* CaMg2P2 (P-3m1), uniaxial strain ε = -1.2% along [0001]: r²SCAN unit-cell edge length a 4.237 Å, c lattice constant 6.868 Å, mass density 2.342 g/cm^3, average nearest-neighbor distance 2.651 Å, shortest Ca–neighbor distance in the first coordination shell 3.002 Å, largest Ca–ligand distance in the first coordination shell 3.002 Å
* wolframite-type NiMoO4 (P2/c), -3% biaxial strain in the (001) plane: HSE (remark: not the ground state) unit-cell edge length a 4.465 Å, unit-cell parameter b 5.518 Å, c lattice constant 4.963 Å, mass density 5.937 g/cm^3, average nearest-neighbor distance 1.842 Å, shortest Mo–neighbor distance in the first coordination shell 1.763 Å
* magnesium aluminum oxide (MgAl2O4) (Cmcm): HSE unit-cell edge length a 2.772 Å, unit-cell parameter b 9.158 Å, c lattice constant 9.359 Å, mass density 3.977 g/cm^3, average nearest-neighbor distance 1.897 Å [measured: a = 2.79, b = 9.213, c = 9.397 Å (single crystal, single-crystal X-ray diffraction, on the paper's own axes); MgAl2O4 (spinel, Fd-3m): density 3.6 g/cm³ (296 K)]
* In3AlAs4 (P3m1), -0.75% (0001) biaxial strain: HSE unit-cell edge length a 4.202 Å, c lattice constant 13.98 Å, mass density 5.213 g/cm^3, average nearest-neighbor distance 2.562 Å, shortest As–neighbor distance in the first coordination shell 2.464 Å, largest As–ligand distance in the first coordination shell 2.653 Å
* CdSiF6 (R-3): HSE (remark: doubtful: two programs disagree under PBEsol) unit-cell edge length a 5.231 Å
* KVOBr3Cl (P1): r²SCAN (remark: doubtful: two programs disagree under PBEsol) unit-cell edge length a 4.264 Å
* Pt3ZnO6 (Cmmm): r²SCAN unit-cell edge length a 7.112 Å, unit-cell parameter b 9.937 Å, c lattice constant 3.173 Å, mass density 11.06 g/cm^3, average nearest-neighbor distance 2.012 Å
* MgHgTe2 (Pmn21), under 4 GPa pressure: HSE (remark: doubtful: two programs disagree under PBEsol) unit-cell edge length a 4.501 Å, unit-cell parameter b 8.914 Å, c lattice constant 6.320 Å, mass density 6.289 g/cm^3, shortest Hg–neighbor distance in the first coordination shell 2.766 Å, largest Hg–ligand distance in the first coordination shell 2.774 Å
* bismuthinite (bismuth trisulfide): r2SCAN+D3(BJ) unit-cell edge length a 11.36 Å, unit-cell parameter b 3.982 Å, c lattice constant 11.07 Å, mass density 6.820 g/cm^3, average nearest-neighbor distance 2.653 Å, shortest Bi–neighbor distance in the first coordination shell 2.607 Å [measured: a = 11.316, b = 3.971, c = 11.178 Å (diffraction, on the paper's own axes), density 6.73 g/cm³]
* Hg3ZnSeTe3 (R3m): r²SCAN unit-cell edge length a 4.497 Å, c lattice constant 44.15 Å, mass density 7.272 g/cm^3, average nearest-neighbor distance 2.709 Å
* Mg2CdZnTe4 (Pmm2): r²SCAN unit-cell edge length a 4.515 Å, unit-cell parameter b 9.067 Å, c lattice constant 6.404 Å, mass density 4.667 g/cm^3, average nearest-neighbor distance 2.732 Å, average distance from Te to its 4 nearest neighbors 2.773 Å
* gadolinium disilicate (Gd2Si2O7) (C2/m), +1.5% (100) biaxial strain: GGA-PBEsol unit-cell edge length a 6.875 Å, unit-cell parameter b 9.221 Å, c lattice constant 4.821 Å, mass density 5.369 g/cm^3, average nearest-neighbor distance 1.759 Å, shortest O–neighbor distance in the first coordination shell 1.637 Å [measured: unstrained Gd2Si2O7 (phase not stated): density 5.34 g/cm³]